Simulation summary

W2SiC (Imm2) by PBEsol -> bulk modulus B 243 GPa
BaSr2CaTe4 (P2/m) by r2SCAN+SOC -> theoretical min. direct gap 1.774 eV
ordered BaSe0.75Te0.25 (Pmmm) by PBEsol -> minimum optical phonon frequency ω_min at the Γ point (imaginary modes negative) 46.27 cm^-1, κl,avg (300 K) 3.962 W/m·K, κl,avg (300 K, no isotope scattering) 4.011 W/m·K
ZnGaAlS2O2 (C2), +2% (001) biaxial strain by PBEsol -> theoretical min. direct gap 1.597 eV
AuBiF4 (I4_1/amd) by vdW-DF (remark: doubtful) -> hole effective mass (harmonic mean over directions) 7.001 m_0
LaCu4Ag2 (I4/mmm) by HSEsol+SOC -> theoretical bandgap 0.00 eV
La2CuSi (Pmmm) by optB88-vdW -> DOS within ~0.2 eV of EF 0.814 states/eV per atom
RuMoCN (Amm2) by HSE06 -> volume 9.9 Å³/atom
stannite-type CuMn2InSe4 (I-42m), -2.25% biaxial strain in the (001) plane by r2SCAN (remark: without LO-TO splitting) -> highest optical phonon frequency at Γ 234 cm^-1
diphosphorus pentoxide (P2O5) (Fdd2) by r2SCAN -> volume 12.7 Å³/atom; vs observed: volume = 12.45 Å³/atom (diffraction)
AgGaSe2O8 (C2/m), -3% (001) biaxial strain by PBEsol -> minimum optical phonon frequency ω_min at the Γ point (imaginary modes negative) 34.88 cm^-1, average high-frequency dielectric constant 3.752, zero-frequency electronic refractive index (directional average) 1.937
Pb2SnNbO6 (R3m) by HSE06 -> theoretical bandgap 0.00 eV
RbAlPH (P6_3mc) by PBEsol -> bulk modulus B 41 GPa
BaCa2Bi2 (P-3m1) by PET-MAD-S 1.6+D3(BJ) (machine-learned potential) -> polycrystalline shear modulus in the Voigt-Reuss-Hill approximation 18.15 GPa, aggregate Young's modulus Y (VRH) 44.67 GPa, single-crystal elastic constant C11 51.28 GPa, single-crystal elastic constant C12 19.37 GPa, single-crystal elastic constant C13 17.40 GPa, single-crystal elastic constant C33 40.08 GPa
LiZnPSe4 (I-4) by PBEsol -> hole effective mass (harmonic mean over directions) 0.694 m_0, polycrystalline shear modulus in the Voigt-Reuss-Hill approximation 11.72 GPa, aggregate Young's modulus Y (VRH) 30.59 GPa, single-crystal elastic constant C11 41.74 GPa, single-crystal elastic constant C12 13.32 GPa
Ba2ZrFeO6 (Fm-3m) by r2SCAN (remark: without LO-TO splitting) -> highest optical phonon frequency at Γ 717 cm^-1